DFT results

lanthanum fluoride LaF3 (P6_3/mmc) / r²SCAN / formation energy -4.5 eV per atom; vs expt.: LaF3 (P-3c1): formation enthalpy -1700 kJ/mol (298.15 K, fluorine bomb calorimetry)
wurtzite GaSb (P63mc) / r2SCAN+rVV10 / formation energy -0.2 eV per atom; vs expt.: GaSb (zincblende, F-43m): formation enthalpy -44 kJ/mol, or -0.228 eV/atom (298 K)
ordered P2Se0.75S4.25 (C2) / r²SCAN / formation energy -0.2 eV per atom
zinc scandium niobium nitride ZnScNb2N5 (Pnma) / r²SCAN / formation energy -1.1 eV per atom
cobalt carbide CoC4 (P-3m1) / r2SCAN+rVV10 / formation energy 0.3 eV per atom
tantalum sulfide Ta2S5 (P2_1/m) / r2SCAN+rVV10 / formation energy -1.0 eV per atom
ordered Hg0.5Zn0.5Sb (P2_1/m) / r2SCAN+rVV10 / formation energy 0.1 eV per atom
Mn3InAl5 (Amm2) / r²SCAN / formation energy -0.2 eV per atom
zinc cobalt telluride Zn3CoTe5 (Pmma) / r2SCAN+rVV10 / formation energy -0.3 eV per atom
Cr3SbO6 (R-3) / r2SCAN+U+rVV10 / formation energy -2.1 eV per atom
LaYIn2 intermetallic (Fm-3m) / r²SCAN / formation energy -0.6 eV per atom
Rh(NO2)3 (R-3) / r2SCANh / formation energy -0.3 eV per atom